First-principles data

| formula | space group | system | theory | remark | result | lab value |
|---|---|---|---|---|---|---|
| breathing pyrochlore Cr4GaCuS8 | - | - | HSE03 | not the ground state | computed largest energy gap near the Fermi level 0.709 eV; computed E_LUMO − E_HOMO 0.709 eV; largest atomic spin magnetic moment 2.961 μB | ordered moment 2.47 μB (for Cr, 2 K, powder neutron diffraction) |
| Ba3Ti2PbO9 | P-3m1 | Cl substituting for O (next to 2 Ti), 1 in 18 | HSE06 | - | computed largest energy gap near the Fermi level 2.350 eV; computed E_LUMO − E_HOMO 0.000 eV | - |
| gamma-gallium selenide | R3m, No. 160 | substitutional Ru on the Se site (RuSe) (site 2 of 2), 1 in 14 | HSE06 | doubtful | computed largest energy gap near the Fermi level 0.788 eV | undoped GaSe (R3m): band gap 2.0 eV |
| GaNa2I3 | C2/m, No. 12 | substitutional Se on the I site (SeI) (site 1 of 2), 1 in 15 | RS-DDH | - | computed largest energy gap near the Fermi level 2.322 eV; computed E_LUMO − E_HOMO 1.304 eV; net spin magnetization integrated over the cell 1 μB; largest atomic spin magnetic moment 0.177 μB | - |
| Cu2K2GeS4 | P2/c, No. 13 | substitutional Cs on the K site (CsK) (site 2 of 2), 1 in 8 | PBEsol | - | computed largest energy gap near the Fermi level 1.295 eV; computed E_LUMO − E_HOMO 1.295 eV | undoped Cu2K2GeS4 (monoclinic): band gap 2.3 eV (single crystal) |
| ZnHg3S2Se2 | Pmm2, No. 25 | - | HSE06 | - | computed largest energy gap near the Fermi level 0.533 eV; computed E_LUMO − E_HOMO 0.533 eV | - |
| 1T-hafnium disulfide | - | substitutional Ru on the Hf site (RuHf), 1 in 9 | optB88-vdW | - | computed largest energy gap near the Fermi level 0.886 eV; computed E_LUMO − E_HOMO 0.000 eV | undoped HfS2 (P-3m1): band gap 1.96 eV (indirect) |
| rock salt lead telluride | Fm-3m, No. 225 | substitutional Zn on the Pb site (ZnPb), 1 in 16 | PBEsol+U | - | computed largest energy gap near the Fermi level 0.699 eV; computed E_LUMO − E_HOMO 0.699 eV | undoped PbTe (Fm-3m): band gap 0.3 eV (298 K) |